Task: estimate the r2SCAN result for As1 Fe1 In1 N1 (space group P3m1, #156).
Answer: average volume per atom 16.0 A^3/atom

In the lab, Tl3AsS3 (R3m) at ambient pressure shows a volume of 26.41 Å³/atom (diffraction).
Q: What does rSCAN give for ellisite (Tl3AsS3) (space group R3m, #160) (at 6 GPa)?
A: The average volume per atom is 23.3 A^3/atom.

Experimentally, Nb2 O6 Sn1 (C2/c) has a volume of 12.87 Å³/atom (diffraction).
Q: What does MACE-MPA-0 (machine-learned potential) give for Nb2 O6 Sn1 (space group R3, #146)?
A: The average volume per atom is 14.4 A^3/atom.

Task: estimate the MACE-MPA-0 (machine-learned potential) result for In3 Pb2 (space group C2/m, #12) (remark: doubtful).
Answer: average volume per atom 29.2 A^3/atom

Task: estimate the PBEsol result for C3 Ge1 Pb4 (space group P-4m2, #115) (+3% biaxial strain in the (001) plane).
Answer: average volume per atom 22.0 A^3/atom

Q: What does PBEsol give for Ge1 Ru2 Si1 (space group P21, #4) (at 4.5 GPa)?
A: The average volume per atom is 13.2 A^3/atom.

Task: estimate the r²SCAN+D3(BJ) result for Cd3 Se1 Te2 (space group P3m1, #156).
Answer: average volume per atom 32.5 A^3/atom

Q: What does r2SCAN give for B2 PdAl (space group Pm-3m, #221)?
A: The average volume per atom is 14.2 A^3/atom.

Measurements on NbSe2 (P63/mmc) find a volume of 21.44 Å³/atom (diffraction).
Task: estimate the r²SCAN+D3(BJ) result for 2H-NbSe2 (space group P63/mmc).
Answer: average volume per atom 21.7 A^3/atom

Q: What does PBEsol give for Hf1 Nb3 (space group P-6m2, #187)?
A: The average volume per atom is 18.7 A^3/atom.

Measurements on ZrCl (R-3m) find a volume of 22.37 Å³/atom (diffraction).
Task: estimate the PBE+D3(BJ) result for ZrCl (space group R-3m).
Answer: average volume per atom 22.2 A^3/atom

Experimentally, GeTe (Fm-3m) has a volume of 27.16 Å³/atom (diffraction).
Task: estimate the r²SCAN+rVV10 result for rhombohedral GeTe.
Answer: average volume per atom 27.3 A^3/atom

Experiment gives O2 Si1 (P3221) a volume of 12.58 Å³/atom (298 K, diffraction).
Q: What does MACE-MPA-0 (machine-learned potential) give for O2 Si1 (space group P6322, #182)?
A: The average volume per atom is 16.3 A^3/atom.

When unstrained AuCu (P4/mmm) is measured, the volume is 14.39 Å³/atom (diffraction).
Q: What does LDA give for AuCu I (+1% biaxial strain in the (001) plane)?
A: The average volume per atom is 13.8 A^3/atom.

Task: estimate the AM05 result for O6 Sr2 Ti1 Zr1 (space group P4mm, #99).
Answer: average volume per atom 13.1 A^3/atom

Q: What does PBEsol give for Pt4SiGe3 (space group Pm) (remark: doubtful: it relaxed to a cell whose proportions differ from the given one's by over 8%)?
A: The average volume per atom is 17.7 A^3/atom.

Q: What does SevenNet-l3i5 (machine-learned potential) give for FePd (space group P63/mmc) (+2% biaxial strain in the (0001) plane)?
A: The average volume per atom is 14.3 A^3/atom.

Experiment gives PtSn2 (Fm-3m) a volume of 22.25 Å³/atom (diffraction).
Task: estimate the r2SCAN result for fluorite-type PtSn2.
Answer: average volume per atom 22.8 A^3/atom

Task: estimate the PBEsol result for Mo1 N3 Ti1 Zr1 (space group P3m1, #156).
Answer: average volume per atom 10.3 A^3/atom

Task: estimate the RPBE result for Au4 Cd1 (space group R-3m, #166).
Answer: average volume per atom 19.3 A^3/atom

As measured, La2O2Se (P-3m1) has a volume of 20.44 Å³/atom (diffraction).
Task: estimate the CHGNet 0.3.0 (machine-learned potential) result for La2O2Se (space group P-3m1).
Answer: average volume per atom 21.2 A^3/atom

Task: estimate the PBEsol result for Pb2 Ru2 Th1 (space group I4/mmm, #139).
Answer: average volume per atom 22.4 A^3/atom

Q: What does Stillinger-Weber (force field) give for HgZn3S4 (space group P3m1) (+1.5% biaxial strain in the (0001) plane)?
A: The average volume per atom is 21.4 A^3/atom.

When unstrained Hg1 P1 Se3 (C2/c) is measured, the volume is 25.06 Å³/atom (diffraction).
Q: What does PET-MAD-S 1.6+D3(BJ) (machine-learned potential) give for Hg1 P1 Se3 (space group C2/m, #12) (+1% biaxial strain in the (001) plane)?
A: The average volume per atom is 25.6 A^3/atom.